DFT results

| Crystal | Symmetry | System | observed | Theory | Remark | Result |
|---|---|---|---|---|---|---|
| Sr<sub>3</sub>Hf<sub>3</sub>In<sub>2</sub>C<sub>2</sub> | P-4m2, #115 | - | - | rSCAN | doubtful: it includes the strain energy of another functional's geometry | formation energy -0.09 eV per atom |
| TiTaAlC | P-6m2, #187 | - | - | MACE-MPA-0 (machine-learned potential) | - | energy relative to the P-3m1 order with 0% unlike pairs 3.989 meV/atom |
| LiAlSn<sub>2</sub>O<sub>6</sub> | R3, #146 | - | - | DFT (PBEsol) | - | volume 10.6 Å³ per atom |
| Ge9Si | I-4m2 | -2.4% biaxial strain in the (001) plane | - | GFN1-xTB (tight binding) | - | volume 23.5 Å³ per atom |
| MnNi<sub>3</sub> | Pm-3m, #221 | (110) biaxial strain, ε = +1.6% | unstrained MnNi3 (ordered fcc, Pm-3m): band gap = 0 eV (metallic, no gap) | DFT (PBE) | - | calculated band gap 0.00 eV |
| Na<sub>3</sub>AsSe<sub>3</sub> | R3c, #161 | - | - | SevenNet-l3i5+D3(BJ) (machine-learned potential) | - | formation energy -0.83 eV per atom |
| In2PAs | P3m1 | - | - | DFT (PBEsol) | doubtful: the k-mesh, or the interpolation on it, may be too coarse | shear modulus (Hill average) 24.39 GPa; Young's modulus (Hill average) 64.06 GPa; elastic constant C11 94.18 GPa; elastic constant C12 49.44 GPa; Poisson's ratio (Hill average) 0.313; Vickers hardness (empirical estimate) 3.683 GPa |
| h-BN | P63/mmc | +0.75% biaxial strain in the (0001) plane | BN (hexagonal (h-BN), P63/mmc): smallest direct gap = 6.45 eV (film, doped, 300 K, photocurrent excitation spectroscopy) | GW (G0W0 from PBE) | - | calculated smallest direct gap 4.822 eV |
| Si<sub>2</sub>GeO<sub>6</sub> | C222, #21 | under an applied pressure of 10 GPa | - | PET-OMAD-S (machine-learned potential) | - | volume 13.5 Å³ per atom |
| Sb<sub>2</sub>Te<sub>3</sub> | - | two-dimensional (2D) nanosheet, ε = +1.6% along the shortest lattice translation, zero transverse strain | - | DFT (PBE) | - | energy relative to the unstrained cell 1.434 meV/atom; uniaxial stress, positive in tension 0.912 N/m |
| Lu4C2TeSe | R3m | - | - | r2SCAN+D3(BJ) | - | volume 24.8 Å³ per atom |
| Li<sub>2</sub>TaNbO<sub>6</sub> | R-3, #148 | (0001) biaxial strain, ε = +1.5% | - | DFT (PBE) | - | energy relative to the unstrained cell 3.292 meV/atom; mean in-plane stress, positive in tension 3.498 GPa |
| LiNbMoO<sub>6</sub> | R3, #146 | - | - | PET-OMat-S (machine-learned potential) | - | shear modulus (Hill average) 27.12 GPa; Young's modulus (Hill average) 70.80 GPa; elastic constant C11 115.0 GPa; elastic constant C12 18.16 GPa; elastic constant C13 30.93 GPa; elastic constant C33 167.2 GPa |
| Al<sub>2</sub>ScInN<sub>4</sub> | R3m, #160 | - | - | PET-OMAD-S (machine-learned potential) | - | formation energy -1.06 eV per atom |
| beta-erbium dihydride | - | - | - | DFT (r2SCAN) | doubtful | density of states within about 0.2 eV of the Fermi level 2.188 states/eV per atom |
| LiAg<sub>3</sub>Pd<sub>2</sub>H<sub>4</sub> | Amm2, #38 | -1% [100] uniaxial strain | - | DFT (r2SCAN) | - | lattice constant a 4.523 Å; lattice constant b 4.594 Å; lattice constant c 10.75 Å; density 8.142 g/cm³; mean distance to the nearest neighbour 1.819 Å; shortest distance from Pd to its first shell of neighbours 1.681 Å |
| CoRu<sub>2</sub> | Fm-3m, #225 | same cell size and shape as CoCu<sub>2</sub> | - | optB86b-vdW | - | density of states within about 0.2 eV of the Fermi level 1.526 states/eV per atom; mean Fermi velocity 3.245 10⁵ m/s; spin polarisation near the Fermi level -15.47 %; largest spin moment on one atom 0.820 μB |
| In<sub>3</sub>GaSe<sub>4</sub> | P3m1, #156 | -0.5% [0001] uniaxial strain | - | DFT (LDA) | doubtful: the gap is so narrow that the bands may be inverted | electron effective mass 0.05 electron masses |
| ZnSiSb<sub>2</sub> | P3m1, #156 | - | - | DFT (PBEsol) | - | density of states within about 0.2 eV of the Fermi level 0.293 states/eV per atom; mean Fermi velocity 3.963 10⁵ m/s |
| TiMoAl<sub>4</sub> | Amm2, #38 | - | - | PET-OMAD-S (machine-learned potential) | - | lowest optical phonon at the zone centre (negative if imaginary) 160.1 cm⁻¹ |
| HfNi<sub>2</sub>Si<sub>2</sub> | I4/mmm, #139 | +2% [001] uniaxial strain | - | DFT (PBE) | - | density of states within about 0.2 eV of the Fermi level 0.555 states/eV per atom |
| PbSi<sub>4</sub>C<sub>5</sub> | R3m, #160 | - | - | GFN1-xTB (tight binding) | - | electron effective mass 0.73 electron masses |
| Co2PtCu4 | R3m | - | - | DFT (PBEsol) | - | magnetic moment 0.50 μB per atom |
| RbVBr<sub>3</sub> | P6<sub>3</sub>/mmc, #194 | - | - | DFT (PBE) | doubtful | hole mass (harmonic mean over directions) 2.765 m_e |
| Al<sub>3</sub>PAs<sub>2</sub> | Imm2, #44 | -2% [010] uniaxial strain | - | PET-OMAD-S (machine-learned potential) | - | energy relative to the unstrained cell 2.837 meV/atom; uniaxial stress, positive in tension -2.080 GPa |
| InCu<sub>7</sub>O<sub>4</sub> | C2/m, #12 | under biaxial strain of +2.25% in the (001) plane, other dimensions fixed | - | DFT (PBEsol) | doubtful | energy relative to the unstrained cell 7.796 meV/atom |
| PbCdSSe | P6<sub>3</sub>mc, #186 | -2.25% [0001] uniaxial strain | - | DFT (PBE) | - | mean transverse strain 0.523 % |
| FeAl<sub>2</sub> | I4/mmm, #139 | same cell size and shape as RuAl<sub>2</sub> | - | DFT (LDA) | - | mean Fermi velocity 1.867 10⁵ m/s |
| SnPb<sub>3</sub>S<sub>4</sub> | Cmmm, #65 | under an applied pressure of 2 GPa | - | DFT (LDA) | - | lowest optical phonon at the zone centre (negative if imaginary) 42.38 cm⁻¹ |
| CaMg<sub>2</sub>Sb<sub>2</sub> | P-3m1, #164 | same cell size and shape as CaMg<sub>2</sub>Bi<sub>2</sub> | - | RPBE | without LO-TO splitting | highest zone-center phonon 225 cm⁻¹ |
| BaCaTi<sub>2</sub>O<sub>6</sub> | P4/mmm, #123 | (110) biaxial strain, ε = -2.4% | - | rigid-ion Morse (force field) | - | volume 11.7 Å³ per atom |
| ZnB2I8 | P-3m1 | - | - | vdW-DF | - | hole mass (harmonic mean over directions) 1.235 m_e |